{"compound": "MoN", "space_group": "P63/mmc", "method": "DFT (PBEsol)", "incompressibility [GPa]": 383, "experiment": "MoN (P63mc): bulk modulus = 345 GPa (powder, synchrotron X-ray diffraction in a diamond anvil cell)"}
{"compound": "tetragonal Ta4Zr2TiHfGe4", "space_group": "P4mm", "system": "[100] axis strained uniaxially by +2%", "method": "optB88-vdW", "density of states within about 0.4 eV of the Fermi energy [states/eV per atom]": 0.551}